HSE06 gives Hf2TiNb3O9N3 [P21] a volume of 11 Å³ per atom.
r2SCAN+rVV10 predicts that Li2BiSbSe4 [P2/m] has a volume of 23 Å³ per atom.
optB86b-vdW predicts that orthorhombic Y2SbTe4 [Cmcm] has a volume of 29 Å³ per atom.
r2SCAN+U+rVV10 gives spinel magnesium cobaltite a volume of 9 Å³ per atom.
r²SCAN gives monoclinic KAsP2O7 [C2] a volume of 15 Å³ per atom.
r²SCAN predicts that tetragonal CuPd4H2 [I4/m] has a volume of 11 Å³ per atom.
r2SCAN+rVV10 gives orthorhombic magnesium tin nitride (MgSnN2) [Pmc2_1] a volume of 14 Å³ per atom.
r2SCAN+rVV10 predicts that trigonal HgGe3Si4As2 [P-3m1] has a volume of 23 Å³ per atom.
r²SCAN gives tetragonal Y3S4 [I4/mmm] a volume of 24 Å³ per atom.
r²SCAN predicts that rhombohedral CdCaO2 [R-3m] has a volume of 13 Å³ per atom.
r2SCAN+rVV10 predicts that pyrite-type manganese ditelluride has a volume of 27 Å³ per atom. Measurements on MnTe2 (Pa-3) find a volume of 27.89 Å³/atom (diffraction).
r²SCAN predicts that cubic dinickel boride (Ni2B) [Fm-3m] has a volume of 9 Å³ per atom. As measured, Ni2B (I4/mcm) has a volume of 8.82 Å³/atom (diffraction).
r²SCAN predicts that orthorhombic BeHg2Te3 [Imm2] has a volume of 31 Å³ per atom.
r²SCAN gives zircon-type lutetium orthovanadate a volume of 13 Å³ per atom. Measurements on it find a volume of 12.80 Å³/atom (298 K, diffraction).
r²SCAN predicts that Tl6Ge2O7 [P-3] has a volume of 23 Å³ per atom.
r²SCAN predicts that tetragonal AlInN2 [P-4m2] has a volume of 13 Å³ per atom.
r2SCAN+rVV10 predicts that triclinic PdTl2As4Se8 [P-1] has a volume of 27 Å³ per atom.
r2SCAN+rVV10 predicts that monoclinic Ti2RhNa5Se8 [C2/m] has a volume of 21 Å³ per atom.
r2SCAN+U predicts that orthorhombic TiAlBeO4 [Pnma] has a volume of 9 Å³ per atom.
r²SCAN gives CoPt3 [Pm-3m] a volume of 14 Å³ per atom. As measured, it has a volume of 14.06 Å³/atom (diffraction).
r2SCAN+rVV10 predicts that monoclinic PtPbSe3 [P2_1/m] has a volume of 24 Å³ per atom.
r²SCAN gives cubic ZnB4Se3 [P-43m] a volume of 14 Å³ per atom.
r²SCAN gives Tl2Ti2O5 [C2/m] a volume of 16 Å³ per atom.
r2SCAN+rVV10 gives orthorhombic NaZnMoO5H [Pnma] a volume of 12 Å³ per atom. Experiment gives it a volume of 12.46 Å³/atom (diffraction).
r2SCAN+rVV10 predicts that monoclinic PtNiP4 [P2_1/c] has a volume of 15 Å³ per atom.
r2SCAN+U gives cubic NpZnBa2O6 [Fm-3m] a volume of 15 Å³ per atom.
r²SCAN gives trigonal ScLi2HO2 [P-3m1] a volume of 10 Å³ per atom.
r2SCAN+rVV10 predicts that tetragonal Al2MgTe4 [I-42m] has a volume of 32 Å³ per atom.
r²SCAN predicts that hexagonal Y3N2Cl [P6_3/mmc] has a volume of 17 Å³ per atom.
r²SCAN gives 3R-CuLaO2 a volume of 18 Å³ per atom. As measured, it has a volume of 18.10 Å³/atom (diffraction).
r²SCAN gives cubic zinc rhodium oxide (ZnRh2O4) [Fd-3m] a volume of 11 Å³ per atom. Experiment gives ZnRh2O4 (Fd-3m) a volume of 11.12 Å³/atom (diffraction).
r2SCAN+rVV10 gives triclinic Cd6Cs6Te11 [P1] (non-spin-polarized) a volume of 40 Å³ per atom.